Simulation summary

At the PET-OMat-S (machine-learned potential) level, NbCu3 in I4/mmm shows a bulk elastic modulus of 154 GPa. According to PET-OMat-S (machine-learned potential), RbIrSe₂ in No. 160 has a formation energy of -0.59 eV atom⁻¹. At the HSEsol level, Sc2HfPt2 in P-3m1 shows a mean atomic volume of 20.1 Å³/atom. At the PET-OMat-S (machine-learned potential) level, CoIrSi4 in R-3m shows a mean atomic volume of 14.3 Å³/atom. At the LDA level, Be₂CuInTe₄ in No. 121 (remark: doubtful) shows an average electronic part of the relative permittivity of 9.960 and a static refractive index n(0) averaged over directions of 3.156. According to PBEsol+D3, NaTlS in No. 156 has a formation energy of -0.78 eV atom⁻¹. According to PBEsol, In3Ga2As4P in Cm has a formation energy of -0.23 eV atom⁻¹. According to r2SCAN+rVV10, SnIn2Se4 in R-3m has a mean atomic volume of 25.9 Å³/atom. According to B1WC, RbCl2 in I4/mmm has a theoretical direct gap E_g,dir of 4.216 eV. According to MACE-MPA-0 (machine-learned potential), MnZnGe in No. 139 has a highest phonon frequency at q = 0 for the cell used in the calculation of 214.5 1/cm. At the HISS level, cubic AlPt₃ shows a lowest zone-center optical phonon frequency (negative if imaginary) of 113.7 1/cm. According to GAM, Mg₆ZrSn in No. 38 (remark: doubtful) has a density of states N(E) averaged over approximately E_F ± 0.2 eV of 0.574 states/eV per atom. At the MACE-MPA-0 (machine-learned potential) level, Nb₅Ni in No. 65 (-1% (001) biaxial strain) shows a lowest zone-center optical phonon frequency (negative if imaginary) of 94.28 1/cm. Measurements on unstrained FePd (alloy, Fm-3m) find a saturation moment per atom of 1.685 μB (magnetic induction). According to LDA, FePd in I41/amd (-0.5% biaxial strain in the (001) plane) has a total magnetic moment per atom of 1.56 μ_B/atom. According to optB88-vdW, ScBN2 in R3m has a formation energy of -0.93 eV atom⁻¹. According to PBEsol+DMFT, ordered W₀.₅Mo₀.₅S₁.₅Se₀.₅ in No. 8 has a maximum PM-phase persistent d-shell moment of 0.000 μ_B and a largest instantaneous d-shell magnetic moment of 1.724 μ_B.